GdSO4Cl in P21/c by PBE+U -> net magnetic moment 1.00 μB/atom
MnPSe3, free-standing 2D crystal by PBE (remark: not the ground state) -> net magnetic moment 0.99 μB/atom
VPtSSe3 in P3m1 by HSE06 (remark: doubtful: the run may have ended in a false, metastable or unconverged electronic or spin state) -> net magnetic moment 0.18 μB/atom
B20 MnSi in P213 by HSE06 -> net magnetic moment 0.50 μB/atom; vs measured: saturation moment per atom 0.2 μB (magnetization measurement)
CoAuAg2 in Pmm2, on the lattice of IrAuAg2 by PBE -> net magnetic moment 0.45 μB/atom
Fe6PtNi in P4/mmm by vdW-DF-cx -> net magnetic moment 2.16 μB/atom
Fe2OS in P-6m2, under an applied pressure of 10 GPa by AM05 -> net magnetic moment 0.69 μB/atom
rock-salt CrN in Fm-3m by revPBE (remark: not the ground state) -> net magnetic moment 1.31 μB/atom
PtFe in P4/mmm by PBE -> net magnetic moment 1.44 μB/atom; vs measured: Fe0.5Pt0.5 (alloy, Fm-3m): saturation moment per atom 1.48 μB (4.2 K, magnetization)
VS2O6 in P21/c by PBE+U -> net magnetic moment 0.11 μB/atom
KCoO4 in I41/a, same cell size and shape as KRuO4 by AM05 -> net magnetic moment 0.33 μB/atom
Pb2NiB2O6 in P21/c by PBE+U -> net magnetic moment 0.00 μB/atom
K4NaMnO4 in Pmmn by r2SCAN -> net magnetic moment 0.40 μB/atom
CuCo in P-6m2, same cell size and shape as RhCo by PBE -> net magnetic moment 0.87 μB/atom
NiS in Fm-3m, +1.5% [111] uniaxial strain by PBE -> net magnetic moment 0.00 μB/atom
Cs2Ni2Cl3I3 in Cm, ferromagnetic (001) planes stacked antiferromagnetically by HSE03 -> net magnetic moment 0.00 μB/atom
Ta2Cr2TiC5 in I4/mmm, on the lattice of Ta2W2TiC5 by PBEsol -> net magnetic moment 0.37 μB/atom
TiMn3O6 in R3 by r2SCAN -> net magnetic moment 0.30 μB/atom
Mg3TlNiO6 in R-3c by PBE+U -> net magnetic moment 0.09 μB/atom
Fe9Co7 in Pm-3m, -2.4% [110] uniaxial strain by PBE -> net magnetic moment 2.29 μB/atom
Sb2RuFeO6 in C2/m by PBE -> net magnetic moment 0.50 μB/atom
Cd3MnTe4 in Pmm2 by LDA -> net magnetic moment 0.00 μB/atom
LiNiO2 in C2/m by r2SCAN -> net magnetic moment 0.25 μB/atom
Ta3Co8Al in R3m, under an applied pressure of 10 GPa by PW91 (remark: doubtful: the result may have an error that comes from the set-up or the analysis) -> net magnetic moment 0.00 μB/atom